Calculated properties

| formula | symmetry | system | experiment | method | remark | result |
|---|---|---|---|---|---|---|
| HfZrSeS3O2 | - | 2D sheet | - | DFT (PBE) | - | computed band-gap energy 1.25 eV |
| ordered Mg0.5Hg0.5S | P-4m2 | on the lattice of CdHgS2 | - | PET-OMat-S (machine-learned potential) | - | G_VRH 18.51 GPa; E_Hill 48.02 GPa; C11 69.57 GPa; C12 17.84 GPa; C13 31.80 GPa; C33 53.42 GPa |
| La2SSe2 | P-6m2 | -1% biaxial strain in the (10-10) plane | - | DFT-LDA | - | computed band-gap energy 1.05 eV |
| indium(III) telluride | - | 2D sheet, on the lattice of Sb2Te3 | - | r2SCAN meta-GGA | doubtful | electron work function 5.71 eV |
| SnSSe | P21/m | +1.6% biaxial strain in the (100) plane | - | PBE+D3(BJ) | - | computed min. direct gap 0.881 eV |
| ordered SnS0.5Se0.5 | R-3m | -0.5% biaxial strain in the (11-20) plane | - | DFT (PBE) | - | atomic volume 26.7 Å³/atom |
| θ-CuGa2 | P4/mmm | -2.25% biaxial strain in the (001) plane | - | r2SCAN meta-GGA | - | lowest zone-center optical phonon frequency (negative if imaginary) 76.73 cm⁻¹ |
| intermetallic YGa2 | P6/mmm | -1.5% uniaxial strain along [0001] | unstrained YGa2 (P6/mmm): volume 21.05 Å³/atom (diffraction) | DFT-LDA | - | atomic volume 19.5 Å³/atom |
| HfVN2 | Ama2 | - | - | r2SCAN meta-GGA | doubtful: it includes the strain energy of another functional's geometry | relative energy E_rel (reference: P-6m2 ordering) -90.16 meV atom⁻¹ |
| WGeO4 | Pnna | +1% biaxial strain in the (010) plane | - | r2SCAN meta-GGA | - | energy difference ΔE with respect to the unstrained lattice 1.223 meV atom⁻¹; mean biaxial stress (tension positive) 1.774 GPa |
| Si4GeC3 | P-43m | -3% biaxial strain in the (110) plane | - | LAK | - | N(E) within ~0.2 eV of E_F 0.088 states/eV per atom |
| bcc nickel | - | - | Ni (Fm-3m): volume 10.94 Å³/atom (293 K, diffraction) | r²SCAN+rVV10 | - | atomic volume 10.5 Å³/atom |
| hexagonal close-packed rhodium | - | - | - | GFN1-xTB (tight binding) | - | lowest zone-center optical phonon frequency (negative if imaginary) 93.09 cm⁻¹ |
| intermetallic CoCu | P63/mmc | +0.5% biaxial strain in the (0001) plane | - | MACE-MPA-0 (machine-learned potential) | - | energy difference ΔE with respect to the unstrained lattice 0.748 meV atom⁻¹; mean biaxial stress (tension positive) 2.067 GPa |
| Cs2PbO3 (cesium lead oxide) | Cmcm | +3% biaxial strain in the (001) plane | - | DFT (PBE) | - | atomic volume 25.0 Å³/atom |
| ordered Si0.5Sn0.5 | Pmm2 | - | - | DFT (PBEsol) | - | G_VRH 30.06 GPa; E_Hill 77.28 GPa; polycrystalline Poisson's ratio ν (Hill average) 0.285; Vickers hardness (empirical model) 4.540 GPa; longitudinal sound speed in the polycrystalline material 4.684 km/s; polycrystalline transverse sound velocity 2.568 km/s |
| intermetallic NbInBi | Cc | - | - | PET-OMat-S (machine-learned potential) | - | G_VRH 38.02 GPa; E_Hill 97.79 GPa; polycrystalline Poisson's ratio ν (Hill average) 0.286; longitudinal sound speed in the polycrystalline material 3.644 km/s; polycrystalline transverse sound velocity 1.995 km/s; Debye characteristic temperature from elastic data 229.1 K |
| LiAg3Al4O8 (lithium silver aluminum oxide) | C2 | - | - | r2SCAN meta-GGA | - | hole eff. mass (directional harmonic avg.) 4.308 m_0 |
| Ti2Mo2S3Se5 | P3m1 | - | - | PBE+D3(BJ) | - | formation energy per atom -0.94 eV per atom |
| TaGeC2 | P63mc | - | - | DFT (PBEsol) | - | N(E) within ~0.2 eV of E_F 0.293 states/eV per atom |
| B11 ZrAg | - | -0.5% biaxial strain in the (100) plane | - | PET-OMAD-S (machine-learned potential) | without LO-TO splitting | maximum zone-center phonon frequency (no LO-TO splitting) 213 cm⁻¹ |
| ordered Ge0.5Si0.5O2 | Fmmm | - | - | DFT (PBE) | - | computed band-gap energy 3.82 eV |
| MgGeO3 | I4/mcm | at 10 GPa | MgGeO3 (Pbca) at ambient pressure: optical gap 5.68 eV (polycrystal, 295 K, diffuse reflectance) | HSE06@PBE | - | computed band-gap energy 4.46 eV |
| In2GaAs3 | P3m1 | +1.5% biaxial strain in the (0001) plane | - | PET-OMat-S+D3(BJ) (machine-learned potential) | - | energy difference ΔE with respect to the unstrained lattice 4.269 meV atom⁻¹; mean biaxial stress (tension positive) 1.664 GPa |